Calculated properties

Formula & Space group & System & Functional & Remark & Result & lab value \\
\hline
PtZrSe$_{3}$Te & No. 6 & ε_[001] = +1.5%, uniaxial & r2SCAN+rVV10 & - & density of electronic states g(E) within roughly 0.2 eV on either side of the Fermi level 0.133 states/eV per atom; energy difference ΔE with respect to the unstrained lattice 1.346 meV/atom; axial stress under uniaxial loading (tensile positive) 1.194 GPa & - \\
Sn$_{5}$SSe$_{3}$Te & No. 107 & ε_[001] = -2%, uniaxial & r2SCAN & doubtful: the gap is so narrow that the bands may be crossed or inverted & theoretical band gap E$_{g}$ 0.11 eV & - \\
URhAl & P-62m & +1.5% uniaxial strain along [0001] & PBEsol+SOC & - & density of electronic states g(E) within roughly 0.2 eV on either side of the Fermi level 1.679 states/eV per atom; maximum atom-resolved spin moment 1.392 Bohr magnetons; largest absolute orbital contribution to an atom's magnetic moment 1.475 Bohr magnetons & unstrained URhAl (ZrNiAl type, P-62m): ordered moment = 0.94 μB (for U, polarized neutron diffraction) \\
RuRhCo & No. 25 & - & r2SCAN & - & R(589 nm) 75.33 %; n(589 nm) 3.160; Im(ñ) at 589 nm 5.825; n(193 nm) 0.835; Im(ñ) at 193 nm 2.152 & - \\
trigonal Mg6SSeTe4 & No. 156 & - & HSE06 & - & theoretical smallest direct gap 2.655 eV; harmonic mean of the directional hole effective masses 0.574 m0 & - \\
Rb$_{2}$KCu$_{3}$Sb$_{2}$ & No. 166 & - & HSE06 & - & volume per atom 31.6 Å³ per atom & - \\
RuCo$_{2}$NiAl$_{4}$ & No. 123 & (100) plane strained biaxially by +1.2% & SevenNet-0 (machine-learned potential) & - & energy difference ΔE with respect to the unstrained lattice 1.608 meV/atom; average in-plane normal stress (+ tensile, − compressive) 1.800 GPa & - \\
PtNO$_{2}$F$_{6}$ & No. 65 & - & SCAN & - & magnetic moment 0.10 μ_B/atom & - \\
CoFe6 & R-3m & - & PBEsol & - & volume per atom 9.8 Å³ per atom & - \\
CoPd$_{3}$ & No. 129 & - & r2SCAN & - & density of electronic states g(E) within roughly 0.2 eV on either side of the Fermi level 1.124 states/eV per atom; near-E$_{F}$ spin polarization -61.58 %; VRH shear modulus G 56.84 GPa; modulus of elasticity (Hill average) 154.7 GPa; C11 269.8 GPa; C12 99.23 GPa & - \\
BaAl2O4 & P6322 & +1.2% uniaxial strain along [0001] & HSE06+BSE & - & n$_{BSE}$(589 nm) 1.792 & unstrained BaAl2O4 (P63): refractive index = 1.683 (at 589 nm) \\
Sc$_{3}$IrRhPb & No. 139 & - & GAM & - & density of electronic states g(E) within roughly 0.4 eV on either side of the Fermi level 0.647 states/eV per atom & - \\
BaSrPt$_{2}$Zn$_{3}$ & No. 8 & cell parameters taken from BaSrPt$_{2}$Al$_{3}$ & r2SCAN & - & theoretical band gap E$_{g}$ 0.00 eV & - \\
HfV$_{2}$Se$_{6}$ & No. 12 & - & optPBE-vdW & - & volume per atom 23.1 Å³ per atom & - \\
La3Ga & P4/mmm & - & HSE06 & doubtful: it relaxed to a cell whose proportions differ from the given one's by over 8% & formation energy -0.29 eV per atom & - \\
PbCdSTe & R3m & at 1 GPa & HSE06 & - & volume per atom 26.6 Å³ per atom & - \\
Ca$_{2}$TiGeO$_{6}$ & No. 87 & - & LDA & - & formation energy -3.13 eV per atom & - \\
C$_{7}$H$_{13}$Cl$_{2}$N & No. 19 & at 2 gigapascals & optB88-vdW & - & theoretical band gap E$_{g}$ 4.93 eV & - \\
NiAs-type aluminium arsenide & No. 194 & - & OFR2 & - & density of electronic states g(E) within roughly 0.2 eV on either side of the Fermi level 0.187 states/eV per atom; average Fermi velocity 6.701 10⁵ m/s & - \\
AuSnSb & No. 156 & - & HSE06 & - & theoretical band gap E$_{g}$ 0.00 eV & - \\
Ti$_{3}$Nb$_{3}$Ge$_{4}$ & No. 38 & - & SevenNet-l3i5 (machine-learned potential) & - & VRH shear modulus G 62.75 GPa; modulus of elasticity (Hill average) 164.0 GPa; Voigt-Reuss-Hill Poisson ratio ν$_{VRH}$ 0.306; v$_{L}$ (polycrystal) 5.637 km/s; transverse elastic wave velocity in the polycrystal 2.978 km/s; Debye temperature derived from elastic moduli 387.5 K & - \\
HfSi3Se8 & C2/m & - & r2SCAN & - & theoretical band gap E$_{g}$ 0.00 eV & - \\
rhombohedral perovskite lanthanum gallium oxide & - & - & WC & - & theoretical band gap E$_{g}$ 3.62 eV & LaGaO3 (Pnma): band gap = 4.4 eV \\
FeRh$_{4}$AuGa$_{2}$ & No. 123 & (001) plane strained biaxially by -3% & r2SCAN & - & magnetic moment 0.56 μ_B/atom & - \\